In the lab, GaF3 (R-3c) shows a formation enthalpy of -278 kcal/mol (single crystal, 298 K). GaF3 in R-3c (no spin) was studied in r²SCAN, where its formation energy equals -2.89 eV/atom.
Within r²SCAN, Zn4Sn3O10 in Pmn21, #31 is found to have a formation energy of -1.74 eV/atom.
When Ba(BrO3)2 (C2/c) is measured, the formation enthalpy is -752.7 kJ/mol (compiled standard thermochemical table). Ba(BrO3)2 in C2/c, #15 was studied in r²SCAN, where its formation energy equals -0.75 eV/atom.
Within r²SCAN, RbBa3Ca12Nb16O48 in Pmmm, #47 is found to have a formation energy of -3.04 eV/atom.
Within vdW-DF3-opt2, Sr2ZrN2 in R-3m, #166 is found to have a formation energy of -1.17 eV/atom.
Within r²SCAN, KGeH3 in Pnma is found to have a formation energy of -0.18 eV/atom.
LiAlGe3 in Pnma, #62 was studied in HSE06+D3, where its formation energy equals -0.10 eV/atom.
Ba2Nd7P6 in R-3m, #166 was studied in r2SCAN+rVV10, where its formation energy equals -1.42 eV/atom.
In2Al2GeTe4 in C2, #5 was studied in r2SCAN+rVV10, where its formation energy equals -0.41 eV/atom.
Within r²SCAN, Cu5Be2Si2BS10 in I-4 is found to have a formation energy of -0.66 eV/atom.
inverse trirutile Cr2TeO6 was studied in r2SCAN+U, where its formation energy equals -1.91 eV/atom.
ScZr2N3 in Immm, #71 was studied in r²SCAN, where its formation energy equals -2.05 eV/atom.